CsCu5S3 (Pmma): calculated and measured properties

Volume
- calculated, DFT-r2SCAN: 18.72 Å³/atom
- calculated, r²SCAN+rVV10: 18.18 Å³/atom
- calculated, DFT-PBE: 19.33 Å³/atom
- experiment: 18.95 Å³/atom (300 K, diffraction)
- experiment: 18.95 Å³/atom (diffraction)

Band gap
- calculated, DFT-HSE06: 1.24 eV
- calculated, an optimally tuned hybrid with spin-orbit coupling: 1.40 eV
- calculated, DFT-r2SCAN: 0.57 eV
- calculated, r²SCAN+rVV10: 0.50 eV
- calculated, DFT-PBE: 0.34 eV
- calculated, DD-r²SCANH with spin-orbit coupling: 1.30 eV
- calculated, PBE0: 1.83 eV
- experiment: 1.41 eV (UV-vis diffuse reflectance)